Simulation summary

We ran DFT (PBE) on monoclinic YPd3N2I2 (Cc) (-4.5% biaxial strain in the (001) plane) and found that its unit cell dimension a is 10.60 angstrom, its lattice constant b is 11.03 angstrom, its lattice constant c is 6.071 angstrom, its D_calc is 6.538 g/cm^3, its mean NN distance is 2.192 angstrom and its shortest Y–X distance (X in the first shell) is 2.228 angstrom. When a 2D sheet of germanium selenide (-1.5% biaxial strain in its plane) is calculated with DFT-LDA, the ionization potential (IP) is 4.1 eV. Experimentally, unstrained CdS (P63mc) has a band gap of 2.4 eV (bulk). We ran PBE0 on wurtzite cadmium sulfide (P63mc) (-1.6% uniaxial strain along [11-20]) and found that its calculated E_g^dir is 2.682 eV. When W3MoTe8 (P-6m2) is calculated with r2SCAN+rVV10 (remark: doubtful), the orientationally averaged effective hole mass (harmonic average) is 0.502 m₀. We ran DFT (PBEsol) on tetragonal Cr3SnP (P-421m) (on the lattice of Cr3GeP) and found that its net spin moment is 0.2 Bohr magnetons per atom. When tetragonal Ba2WTeO8 (I-4) is calculated with LAK, the formation energy from the elements is -2.5 eV/atom. When trigonal SnSi5C3Ge3 (P3m1) is calculated with PET-OMAD-S (machine-learned potential), the cell volume per atom is 16 Å^3/atom. We ran DFT (PBEsol) on monoclinic ZrTi2O6 (C2) (remark: without LO-TO splitting) and found that its ω_max(Γ) is 956 cm-1. As measured, MnNi3 (Pm-3m) has a volume of 11.60 Å³/atom (diffraction). When Cu3Au-type MnNi3 is calculated with DFT (PBE), the cell volume per atom is 11 Å^3/atom. When orthorhombic ordered Mg0.5Zn0.5F2 (Cmmm) is calculated with DFT (PBE), the total (electronic + ionic) dielectric constant is 7. When hexagonal NbW3S8 (P-6m2) (-1% uniaxial strain along [0001]) is calculated with r2SCAN meta-GGA, the electronic density of states near the Fermi level (within about 0.4 eV) is 0.181 states/eV per atom. When cubic Ti3WC4 (Pm-3m) (on the lattice of V3WC4) is calculated with DFT (PBEsol), the electronic density of states near the Fermi level (within about 0.2 eV) is 0.301 states/eV per atom. We ran MACE-MPA-0 (machine-learned potential) on cubic ordered Zn0.25Cd0.75Te (P-43m) (-2.4% uniaxial strain along [110]) and found that its lowest zone-center optical phonon frequency (negative if imaginary) is 31.30 cm-1. When cubic BaSrNb2O6 (Fm-3m) (+0.5% biaxial strain in the (001) plane) is calculated with CHGNet 0.3.0 (machine-learned potential), the cell volume per atom is 14 Å^3/atom. When NiHI (P63/mmc) is calculated with SevenNet-0 (machine-learned potential) (remark: doubtful: it relaxed to a cell whose proportions differ from the given one's by over 8%), the lowest zone-center optical phonon frequency (negative if imaginary) is -356.3 cm-1. When fluorite-type nickel disilicide is calculated with DFT (PBEsol), the elastic stiffness constant C44 is 76.15 GPa.